Computed values

Q: What does HSE06 hybrid DFT give for O<sub>4</sub>ScV (space group P2/c)?
A: The computed band gap E<sub>g</sub> is 3.46 eV.
As measured, O4ScV (I41/amd) has an optical gap of 3.49 eV (77 K, lowest band of the luminescence excitation spectrum).

Q: What does PET-MAD-S 1.6+D3(BJ) (machine-learned potential) give for CsI<sub>6</sub>Rb<sub>2</sub>Y (space group R3)?
A: The bulk modulus is 10 GPa.

Q: What does r2SCAN meta-GGA give for AlGaP<sub>2</sub> (space group I-42d)?
A: The V/N is 20.4 A^3/atom.

Task: estimate the DFT-LDA result for AlN<sub>3</sub>W (space group Ama2) (remark: doubtful: it includes the strain energy of another functional's geometry).
Answer: ΔE<sub>f</sub> -0.76 eV/atom

Q: What does r2SCAN+D3(BJ) give for At<sub>2</sub>BaCaH<sub>2</sub>O<sub>2</sub> (space group Cm)?
A: The V/N is 25.1 A^3/atom.

Task: estimate the r2SCAN meta-GGA result for Ga<sub>3</sub>GdO<sub>6</sub> (space group C2/m).
Answer: shear sound speed (polycrystalline) 3.192 km s⁻¹ and Debye temperature from elastic wave velocities 457.3 K

Q: What does r2SCAN meta-GGA give for AlV (space group Cm)?
A: The resistivity ρ at 300 K is 112.6 uOhm cm.

Q: What does GGA-PBEsol give for trigonal CuAcSeO6 (space group P312)?
A: The lowest zone-center optical phonon frequency (negative if imaginary) is 103.1 cm⁻¹.

Task: estimate the HSE06 hybrid DFT result for KNa<sub>2</sub>O<sub>4</sub>V (space group I-42m) (pressure: 5 GPa) (remark: without LO-TO splitting).
Answer: ω<sub>max</sub>(Γ) 879 cm⁻¹

Task: estimate the HSE06 hybrid DFT result for perovskite LaLuO<sub>3</sub> ([100] axis strained uniaxially by -2%).
Answer: computed band gap E<sub>g</sub> 6.32 eV
As measured, LaLuO3 (Pnma) has an optical gap of 5.6 eV (at an unstated temperature, on a single crystal).

Q: What does r2SCAN+rVV10 give for Li2BaSe2 (space group P-3m1)?
A: The conduction-band effective mass is 0.62 m_e.

Q: What does DFT-LDA give for MgS<sub>3</sub>Y<sub>2</sub> (space group P-3m1)?
A: The V/N is 19.0 A^3/atom.